At the HSE06+D3 level, SrCaCdI6 (P312) shows a V/N of 42 Å³ per atom.
At the MS-PBEl level, wurtzite CdSe (P6$_{3}$mc) shows a theoretical bandgap energy of 1.0 eV. In experiments on it, the band gap is 1.73 eV (wurtzite, at Γ).
According to r²SCAN, ZrHfLa$_{2}$O$_{7}$ (Cm) (remark: without LO-TO splitting) has an ω$_{max}$(Γ) of 787 cm-1.
According to LDA, Cu2ZnICl3 (Cm) has a Cu$_{2}$ZnI$_{4}$–Cu$_{2}$ZnCl$_{4}$ mixing energy (P-42m endmembers as reference) of 14.99 meV per atom.
At the HSE level, ordered Sn$_{0.125}$Si$_{0.875}$ (P3m1) (+1.2% (0001) biaxial strain) shows a theoretical minimum direct band gap of 0.456 eV.
At the PET-MAD-S 1.6+D3(BJ) (machine-learned potential) level, RbYLuF7 (Amm2) shows a G$_{H}$ of 19.22 GPa, a polycrystalline Young's modulus (Hill) of 52.48 GPa, a ν (Hill average) of 0.365, a polycrystalline longitudinal sound velocity of 4.329 km s⁻¹, an isotropic aggregate V$_{S}$ of 1.996 km s⁻¹ and a Debye temperature from elastic constants of 262.4 K.
At the MACE-MPA-0 (machine-learned potential) level, ScInBiO2 (I4mm) (-2.4% biaxial strain in the (001) plane) shows a lowest q = 0 optical phonon frequency ν$_{opt}$ (minus sign if imaginary) of 14.31 cm-1.
At the r²SCAN level, rhombohedral BiBa$_{2}$SbO$_{6}$ (at p = 2 GPa) (remark: without LO-TO splitting) shows an ω$_{max}$(Γ) of 699 cm-1.
At the r²SCAN level, LaSbAs (P-6m2) shows a product of resistivity and electron mean free path along the c direction of 20.45 10⁻¹⁶ Ω m².
According to r²SCAN, AlCuW$_{2}$ (Pmmm) (remark: doubtful) has a mean Fermi speed of 4.574 10⁵ m/s.
According to rev-vdW-DF2, ordered In$_{0.75}$Ga$_{0.25}$As (Pmm2) has a theoretical bandgap energy of 0.0 eV. Experiment gives In0.75Ga0.25As (alloy, F-43m) a band gap of 0.57 eV (13 K, photoluminescence).
According to GGA-PBEsol, ordered Al$_{0.5}$In$_{0.5}$Sc (Cmcm) (remark: doubtful: this method may have relaxed the cell to another structure than the given one) has an EPC constant λ of 0.214 and a conduction-electron mean free path at 300 K of 8.726 nm.